compound  symmetry  case  theory  volume [Å³/atom]  measured
MgSnO2  Imma  -1.2% uniaxial strain along [010]  PBE+D3(BJ)  16  -
SrAl4  I4/mmm, tetragonal  -  PET-MAD-S 1.6 (machine-learned potential)  22  -
Cu2O  Pn-3m, cubic  biaxially strained by +1.2% in the (001) plane  AM05  13  unstrained Cu2O (Pn-3m): volume 12.97 Å³/atom (diffraction)
BaTaO3  Pm-3m  -  PBE+U  14  -
Hf6AlC7  R-3m, rhombohedral  -  DFT (PBE)  12  -
Hf2W  Cmmm  -1.2% uniaxial strain along [010]  DFT (PBEsol)  19  -
SnGe2Se2Te  P3m1, trigonal  uniaxial strain ∥ [11-20]: -0.75%  DFT (PBE)  27  -
zincblende GaAs  -  -  PBE+D3(BJ)  23  volume 22.59 Å³/atom (diffraction)
GeSb2S4  I-4m2, tetragonal  -  DFT (PBE)  24  -
Mg3Zn4O7  R3m, rhombohedral  ordered, space group R3m, 43% unlike pairs  MACE-MPA-0 (machine-learned potential)  12  -
Nb2O5  I4/mmm  -  DFT (PBE)  19  Nb2O5 (C2/c): volume 11.91 Å³/atom (diffraction)
TiTaC2  P4/mmm  -  revPBE  11  -